How well do first-principles methods describe Cs2SbCl6 (I41/amd)?

Lattice constant a. Calculations give 10.34 Å with DFT (PBEsol). Experiment gives 10.465 Å (powder neutron diffraction).

Lattice constant c. Calculations give 20.6 Å with DFT (PBEsol). Measurements give 21.009 Å (powder neutron diffraction).